Computed values

compound & space group & case & method & result & experimental value \\
\hline
Lu$_{2}$AlWN$_{5}$ & P2$_{1}$/c & no spin & DFT-r2SCAN & crystal density 8.11 g/cc; cohesion energy 6.29 eV atom⁻¹ & - \\
ZrSeS & P2/m & - & r²SCAN+rVV10 & computed VBM–CBM gap 0.7 eV & ZrSeS (P-3m1): band gap = 1.46 eV (single crystal, n-type, approximate) \\
TiGaBiS$_{5}$ & Pnma & - & r²SCAN+rVV10 & crystal density 4.46 g/cc; cohesion energy 4.14 eV atom⁻¹ & - \\
Pr$_{2}$NaCl$_{6}$ & P4$_{2}$/m & - & r²SCAN+U & formation energy from the elements -2.3 eV atom⁻¹ & - \\
TaCu$_{2}$O$_{4}$ & Ccc2 & - & DFT-r2SCAN & highest magnetic moment on any atom 0.64 μ_B; volume magnetization μ$_{0M}$ 0.00 T; magnetic energy difference ΔE = E$_{other}$ − E$_{FM}$ (lowest-energy other order) -13 meV per magnetic atom & - \\
Mn2O3 & R-3 & - & r²SCAN+U & highest magnetic moment on any atom 4.06 μ_B; volume magnetization μ$_{0M}$ 0.00 T; magnetic energy difference ΔE = E$_{other}$ − E$_{FM}$ (lowest-energy other order) -18 meV per magnetic atom & Mn2O3 (Pbca): ordered moment = 3.3 μB (for Mn, 2 K, neutron powder diffraction) \\
SnZnAg$_{2}$S$_{3}$ & C2/c & - & r²SCAN+rVV10 & formation energy from the elements -0.4 eV atom⁻¹ & - \\
Zn$_{2}$AsN$_{3}$ & Imm2 & - & DFT-r2SCAN & magnetic moment per atom 0.0 μ_B/atom & - \\
AgSc$_{2}$O$_{6}$P & C2/c & - & r²SCAN+rVV10 & magnetic moment per atom 0.0 μ_B/atom & - \\
half-Heusler CoNbSb & F$\bar{4}$3m & - & DFT-r2SCAN & modulus of rigidity (G) 59 GPa; tensile modulus 157 GPa & - \\
Ca4TiAs4 & P-43n & - & DFT-r2SCAN & modulus of rigidity (G) 28 GPa; tensile modulus 70 GPa & - \\
Ti$_{5}$Li$_{4}$Sb$_{2}$Te$_{5}$ & R$\bar{3}$m & - & DFT-r2SCAN & mean atomic volume 23 Å^3/atom & - \\
HgBeO2 & P21 & - & r²SCAN+rVV10 & mean atomic volume 12 Å^3/atom & - \\
Pd$_{9}$Te & P4/nmm & - & DFT-r2SCAN & mean atomic volume 16 Å^3/atom & - \\
vanadyl phosphate (VPO$_{5}$) & P2$_{1}$/m & start: r²SCAN & G₀W₀@r²SCAN & G0W0-corrected r2SCAN minimum direct band gap 3.03 eV; r2SCAN-based G0W0 direct–fundamental gap difference 0.02 eV & - \\
NaIn4As3 & P-3m1 & - & HSE06 with spin-orbit coupling & HSE06+SOC band gap 0.00 eV; signed inversion gap at the HSE06 level (positive if normal, negative if inverted) -0.38 eV & - \\
ScCoCu$_{2}$O$_{5}$ & Pna2$_{1}$ & - & r²SCAN+U & mean atomic volume 10 Å^3/atom & - \\
Bi$_{2}$SbSe$_{5}$ & P2/m & - & r²SCAN+rVV10 & crystal density 6.72 g/cc; energy relative to competing phases 19 meV atom⁻¹; cohesion energy 3.02 eV atom⁻¹; total DOS at the Fermi energy 0.03 per eV per atom & - \\
Sn$_{2}$AuNb & P6/mmm & - & DFT-r2SCAN & mean atomic volume 23 Å^3/atom & - \\
Hf$_{2}$CaSrO$_{6}$ & Cmcm & - & DFT-r2SCAN & formation energy from the elements -3.6 eV atom⁻¹ & - \\
V$_{7}$Ba$_{8}$O$_{22}$ & C2/m & - & r²SCAN+U & modulus of rigidity (G) 45 GPa; tensile modulus 116 GPa & - \\
Sr$_{5}$Ca$_{2}$Hf$_{7}$B$_{14}$O$_{42}$ & R$\bar{3}$ & - & PBE0 & magnetic moment per atom 0.0 μ_B/atom & - \\
CoZnAg$_{2}$S$_{3}$ & P6$_{3}$/mmc & - & r²SCAN+rVV10 & computed VBM–CBM gap 0.0 eV & - \\
TiTaCr & Cmcm & - & DFT-r2SCAN & magnetic moment per atom 0.0 μ_B/atom & - \\
GaFeMn$_{2}$ & I4/mmm & - & DFT-r2SCAN & mean atomic volume 13 Å^3/atom & - \\
V$_{2}$ScO$_{6}$ & Cm & - & r²SCAN+U & modulus of rigidity (G) 33 GPa; tensile modulus 80 GPa & - \\
TiGa$_{5}$O$_{4}$ & P2$_{1}$/c & - & DFT-r2SCAN & crystal density 5.30 g/cc; energy relative to competing phases 55 meV atom⁻¹; cohesion energy 4.67 eV atom⁻¹; total DOS at the Fermi energy 0.11 per eV per atom & - \\
VTiGe & P$\bar{6}$2m & - & revTPSS & crystal density 6.41 g/cc; total DOS at the Fermi energy 0.98 per eV per atom & - \\
half-Heusler MnNiSb & F-43m & - & DFT-r2SCAN & highest magnetic moment on any atom 3.88 μ_B; volume magnetization μ$_{0M}$ 0.93 T; absolute value of the spin polarization at E$_{F}$ 56 %; magnetic energy difference ΔE = E$_{other}$ − E$_{FM}$ (lowest-energy other order) 162.5 meV per magnetic atom & ordered moment = 3.85 μB (for Mn, XMCD sum rules), saturation magnetisation = 0.842 T (C1_b half-Heusler) \\
MoSnN & Pmc2$_{1}$ & - & r²SCAN+rVV10 & magnetic moment per atom 0.0 μ_B/atom & - \\
Hf$_{2}$AlO$_{3}$ & P2$_{1}$/m & - & DFT-r2SCAN & formation energy from the elements -2.6 eV atom⁻¹ & - \\
Na6Co2O5 & P42/mnm & - & r²SCAN+U & crystal density 2.92 g/cc; energy relative to competing phases 49 meV atom⁻¹ & - \\